Computed values

When GaBr2I (P-1) is calculated with DFT (LDA) (remark: without LO-TO splitting), the highest zone-center phonon frequency is 319 cm⁻¹.
When tetragonal ordered Ga0.5Al0.5P (P-4m2) (under uniaxial strain of +1.5% in the [100] direction) is calculated with DFT (PBEsol), the lowest optical phonon at the zone centre (negative if imaginary) is 117.8 cm⁻¹, the mean lattice thermal conductivity at 300 K is 45.72 W/(m K), the lattice thermal conductivity across the c axis at 300 K is 49.05 W/(m K), the lattice thermal conductivity along the c axis at 300 K is 39.06 W/(m K) and the mean lattice thermal conductivity at 300 K with a single isotope of each element is 46.81 W/(m K).
When monoclinic MgTiO3 (magnesium titanium trioxide) (C2/m) is calculated with DFT (LDA) (remark: doubtful: it includes the strain energy of another functional's geometry), the formation energy is -3.20 eV per atom. When MgTiO3 (R-3) is measured, the formation enthalpy is -1570 kJ/mol (298 K, Kubaschewski's thermochemical tables).
We ran r²SCAN+rVV10 on trigonal RbNiSbF6 (P3) (remark: doubtful: it relaxed to a cell whose proportions differ from the given one's by over 8%) and found that its largest spin moment on one atom is 1.736 μB.
When monoclinic GaNbO4 (gallium orthoniobate) (P2/c) is calculated with hybrid DFT (HSE06) (remark: doubtful: it includes the strain energy of another functional's geometry), the formation energy is -2.47 eV per atom.
When YAu5 (P4/mmm) is calculated with DFT (PBEsol), the volume is 18.8 Å³ per atom.
We ran DFT (r2SCAN) on tetragonal NbFeNiSi2 (I-4m2) (remark: without LO-TO splitting) and found that its highest zone-center phonon frequency is 554 cm⁻¹.
We ran DFT (r2SCAN) on tetragonal Mg2Pd3Zn (P4/mmm) and found that its formation energy is -0.68 eV per atom.
We ran DFT (PBEsol) on tetragonal Zr2AgGa (P4/mmm) and found that its bulk modulus is 118 GPa.
We ran r²SCAN+D3(BJ) on orthorhombic Ba2ZnO3 (Immm) and found that its volume is 16.8 Å³ per atom. In experiments on Ba2ZnO3 (C2/c), the volume is 17.36 Å³/atom (diffraction).
When LiN3 (C2/m) is calculated with r²SCAN+D3(BJ), the static dielectric constant is 8.4.
When monoclinic Y2ScIn3Se6 (C2/m) is calculated with DFT (PBEsol) (remark: doubtful: it relaxed to a cell whose proportions differ from the given one's by over 8%), the formation energy is -1.25 eV per atom.
We ran vdW-DF-cx on cubic Mn3Pb (Fm-3m) (remark: not the ground state) and found that its density of states within about 0.2 eV of the Fermi level is 1.391 states/eV per atom, its mean Fermi velocity is 2.145 10⁵ m/s, its spin polarisation near the Fermi level is -56.12 % and its largest spin moment on one atom is 3.536 μB.
When marcasite iron ditelluride (Pnnm) (3 GPa) is calculated with DFT (r2SCAN), the shear modulus (Hill average) is 86.14 GPa, the Young's modulus (Hill average) is 205.8 GPa, the Poisson's ratio (Hill average) is 0.195, the longitudinal speed of sound in a polycrystal is 5.207 km/s and the transverse speed of sound in a polycrystal is 3.206 km/s.
We ran BEEF-vdW on monoclinic Pt3TeS5 (Cm) (under uniaxial strain of -3% in the [010] direction) and found that its energy relative to the unstrained cell is 7.507 meV/atom and its uniaxial stress, positive in tension is -3.463 GPa.
When orthorhombic CuSbTe2 (copper antimony ditelluride) (Pnma) is calculated with DFT (PBEsol) (remark: doubtful), the mean electronic relative permittivity is 26.45, the mean lattice thermal conductivity at 300 K is 1.015 W/(m K), the mean lattice thermal conductivity at 300 K with a single isotope of each element is 1.018 W/(m K) and the long-wavelength refractive index (mean over directions) is 5.143. In the lab, CuSbTe2 (phase not stated) shows a thermal conductivity of 1.34 W/(m K).